First-principles data

TiMoN2 [P-3m1] / LAK / average volume per atom: 10.1 A^3/atom
CdO6Ta2 [C2/m], with the lattice vectors of CdV2O6 / PBEsol / calculated minimum direct energy gap: 3.570 eV
3C-CSi [F-43m] / GW (G0W0@PBE) / calculated E_gap: 2.14 eV; vs measured: band gap = 2.39 eV (3C)
SiGe [Pmma], -2.4% biaxial strain in the (100) plane / PW91 / E(ε) − E(0): 14.36 meV atom⁻¹ / direction-averaged in-plane stress σ_ip (positive for tension): -4.451 GPa
SiSn [R3m], sheared by +5.4% between the [1-100] and [11-20] axes / r2SCAN / calculated E_gap: 0.00 eV
AgBr, sheet, on the lattice of AgI / PBE / electron affinity: 4.40 eV
NaO3Sb [P4/mbm] / PBEsol / lowest optical-branch frequency at the BZ center (negative for an imaginary mode): 103.1 cm^-1 / average high-frequency dielectric constant: 4.484
PtRu5 [P-6m2] / PBE / elastic tensor component C33: 549.6 GPa / elastic tensor component C44: 125.2 GPa
Ag5Au4Sn3 [P3m1], +1.2% (0001) biaxial strain / PBEsol / lattice constant a: 4.770 angstrom / lattice constant c: 11.44 angstrom / ρ_calc: 12.40 g/cm^3 / avg. NN distance r_NN: 2.839 angstrom / shortest bond length from Au to its first coordination sphere: 2.791 angstrom / longest Au–X distance (X = first-shell neighbor): 3.427 angstrom
hcp Re, [1-100] axis strained uniaxially by -1.6% / EAM (force field) / lowest optical-branch frequency at the BZ center (negative for an imaginary mode): 122.9 cm^-1
Na [Im-3m] / WC+SOC / density of states within about 0.2 eV of the Fermi energy: 0.459 states/eV per atom / average Fermi velocity: 10.62 10⁵ m/s
maldonite (Au2Bi), at 0.5 GPa / PET-OMAD-S (machine-learned potential) / lowest optical-branch frequency at the BZ center (negative for an imaginary mode): 16.06 cm^-1
Si5Sn [P3m1] / GFN1-xTB (tight binding) / lowest optical-branch frequency at the BZ center (negative for an imaginary mode): 51.87 cm^-1
GeNiTi [Pnma], +1.2% (010) biaxial strain / AM05 / calculated E_gap: 0.00 eV
GeSb2SeTe3, 2D form, uniaxial ε = +0.5% along the shortest lattice translation / PBEsol (remark: doubtful: the k-points may have missed a band edge, or a crossing of bands) / ionisation energy: 5.01 eV
SnO [Pmn21], +1% biaxial strain in the (010) plane / PBE+D3(BJ) / longest O–X distance (X = first-shell neighbor): 2.172 angstrom / perpendicular strain ε_⊥ along the (010) normal: -0.421 %
Al5GaIn2N8 [P3m1], -1.6% (0001) biaxial strain / HSE06@PBE / calculated minimum direct energy gap: 1.911 eV
NiO6Sr2Te [P4/mbm] / r2SCAN / density of states within about 0.4 eV of the Fermi energy: 0.148 states/eV per atom / spin polarisation of the electronic states near the Fermi level: -20.96 % / maximum site-projected spin moment: 1.212 Bohr magnetons
AuNiSbSn [P3m1] / PBE (remark: without LO-TO splitting) / maximum zone-center phonon frequency (no LO-TO splitting): 196 cm^-1
MgCd3S4 [Amm2] / PBE / static k value: 9.1
NiCoIn [P63/mmc], at 16 GPa / PW91 (remark: doubtful) / magnetic moment: 0.09 μB/atom
Li2MnO4Si [Fmm2], +0.5% (100) biaxial strain / PBEsol / average volume per atom: 10.4 A^3/atom; vs measured: unstrained Li2MnO4Si (Pmn21): volume = 10.52 Å³/atom (295 K, diffraction)
AgInO [Cmme] / WC (remark: doubtful: it includes the strain energy of another functional's geometry) / E_form: -0.32 eV atom⁻¹
MoSi6W2 [C222], +1.5% (100) biaxial strain / PET-OMAD-S (machine-learned potential) / average volume per atom: 13.6 A^3/atom
marcasite-type RuTe2, [100] axis strained uniaxially by +3.6% / PBE / lattice constant a: 5.558 angstrom / b-axis length: 6.452 angstrom / lattice constant c: 4.025 angstrom / ρ_calc: 8.198 g/cm^3 / avg. NN distance r_NN: 2.669 angstrom / shortest bond length from Te to its first coordination sphere: 2.669 angstrom; vs measured: RuTe2 (Pnnm): a = 5.292, b = 6.404, c = 4.012 Å (diffraction, on the paper's own axes); unstrained RuTe2 (pyrite, Pa-3): density = 9.066 g/cm³
C6GeSi5 [P3m1], with the lattice vectors of PbSi5C6 / GFN1-xTB (tight binding) / orientationally averaged effective hole mass (harmonic average): 0.871 m_e
Hg2S3Zn [P3m1], with the lattice vectors of Cd2ZnS3 / HSE06 / calculated E_gap: 1.01 eV
GeSi4 [R3m], [11-20] axis strained uniaxially by +1.5% / SevenNet-l3i5 (machine-learned potential) / average volume per atom: 21.2 A^3/atom
BInNSb [P-6m2] / PBE+D3(BJ) / average volume per atom: 19.2 A^3/atom
PbWS3Se [P3m1] / LDA (remark: doubtful: it includes the strain energy of another functional's geometry) / E_form: -0.19 eV atom⁻¹
N5Sc4Y [I4/m], -1% (110) biaxial strain / PET-MAD-S 1.6 (machine-learned potential) / E(ε) − E(0): 3.412 meV atom⁻¹ / direction-averaged in-plane stress σ_ip (positive for tension): -4.556 GPa
TiTaAl4 [Imma] / SevenNet-0 (machine-learned potential) / Hill shear modulus: 24.98 GPa / VRH-averaged elastic modulus E: 69.78 GPa